Experiment gives Sr2Fe2O5 (Ima2) a volume of 13.57 Å³/atom (diffraction). When tetragonal Sr2Fe2O5 in I4/mmm is calculated with r²SCAN, the mean atomic volume is 13.2 Å³/atom.
When tetragonal AcAgAs2 in P4/nmm is calculated with r²SCAN, the mean atomic volume is 24.4 Å³/atom.
When C15 CaIr2 in Fd-3m is calculated with GGA-PBE, the mean atomic volume is 18.1 Å³/atom.
When rhombohedral LiVF3 in R3c is calculated with GGA-PBE, the mean atomic volume is 11.3 Å³/atom.
When triclinic Na5V3O8 in P1 is calculated with r²SCAN, the mean atomic volume is 10.6 Å³/atom.
Measurements on MnF3 (C2/c) find a volume of 12.55 Å³/atom (diffraction). We ran r2SCAN+U on cubic MnF3 in Fm-3m and found that its mean atomic volume is 14.2 Å³/atom.
In the lab, MgMoO4 (C2/m) shows a volume of 13.23 Å³/atom (293 K, diffraction). When wolframite-type MgMoO4 is calculated with GGA-PBE, the mean atomic volume is 11.2 Å³/atom.
We ran r2SCAN+U+rVV10 on orthorhombic TlTiCl3 in Cmcm and found that its mean atomic volume is 25.3 Å³/atom.
When Mn3Ti3O8 in Imm2 is calculated with r2SCAN+U, the mean atomic volume is 11.7 Å³/atom.
When trigonal La2GeCl2 in P-3m1 is calculated with r2SCAN+rVV10, the mean atomic volume is 28.8 Å³/atom.
We ran r²SCAN on triclinic Li4WO5 in P-1 and found that its mean atomic volume is 8.8 Å³/atom.
When BaCuVS4 in I-4 is calculated with GGA-PBE, the mean atomic volume is 23.1 Å³/atom.
When Mo5SiB2 (I4/mcm) is measured, the volume is 12.46 Å³/atom (diffraction). We ran r²SCAN on Mo5SiB2 in I4/mcm (no spin) and found that its mean atomic volume is 12.6 Å³/atom.
When orthorhombic AlMoBr8 in Cmcm is calculated with r2SCAN+U+rVV10, the mean atomic volume is 30.6 Å³/atom.
When Pd8Zn in I4/mmm is calculated with r²SCAN, the mean atomic volume is 14.7 Å³/atom.
As measured, MgIn2S4 (Fd-3m) has a volume of 21.80 Å³/atom (diffraction). We ran GGA-PBE on tetragonal MgIn2S4 in I-4 and found that its mean atomic volume is 26.3 Å³/atom.
We ran r2SCAN+rVV10 on K3LiPb2O6 in C2/m and found that its mean atomic volume is 14.6 Å³/atom.
When cubic Cs2CuInBr6 in Fm-3m is calculated with r2SCAN+rVV10, the mean atomic volume is 30.7 Å³/atom.
When tetragonal BaAgInP2 in I-4m2 is calculated with r2SCAN+rVV10, the mean atomic volume is 23.7 Å³/atom.
We ran r²SCAN on YFe2B2 in I4/mmm and found that its mean atomic volume is 11.9 Å³/atom.
We ran r2SCAN+rVV10 on LaCuCdAs2 in P3m1 and found that its mean atomic volume is 22.9 Å³/atom.
When BaSr2F6 in Immm is calculated with PBE0, the mean atomic volume is 17.5 Å³/atom.
Measurements on BiScO3 (C2) find a volume of 13.73 Å³/atom (diffraction). When rhombohedral BiScO3 in R-3 is calculated with r²SCAN, the mean atomic volume is 16.2 Å³/atom.
We ran r²SCAN on cubic CsRbPa2Se6 in Fm-3m and found that its mean atomic volume is 33.4 Å³/atom.
We ran r2SCAN+D4 on monoclinic Hg3MoO4 in C2/m and found that its mean atomic volume is 18.9 Å³/atom.
When YAl2 in Fd-3m is calculated with GGA-PBE, the mean atomic volume is 20.4 Å³/atom.
When Rb2LiFeF6 (R-3m) is measured, the volume is 14.37 Å³/atom (diffraction). We ran HSE06 on Rb2LiFeF6 in P4/mmm and found that its mean atomic volume is 15.2 Å³/atom.
As measured, NaTaCl6 (P21/c) has a volume of 26.33 Å³/atom (diffraction). We ran r²SCAN on trigonal NaTaCl6 in P312 and found that its mean atomic volume is 26.8 Å³/atom.
In the lab, Ge (Fd-3m) shows a volume of 22.64 Å³/atom (298 K, diffraction). When hexagonal-diamond Ge is calculated with r2SCAN+rVV10, the mean atomic volume is 22.6 Å³/atom.
Experiment gives Bi2S3 (Pnma) a volume of 24.91 Å³/atom (diffraction). When rhombohedral Bi2S3 in R-3m is calculated with HSE06+D3, the mean atomic volume is 24.8 Å³/atom.
We ran HSE06 on perovskite YScO3 and found that its mean atomic volume is 12.2 Å³/atom.
We ran r²SCAN on Cs5Pb6O9 in C2/m and found that its mean atomic volume is 28.8 Å³/atom.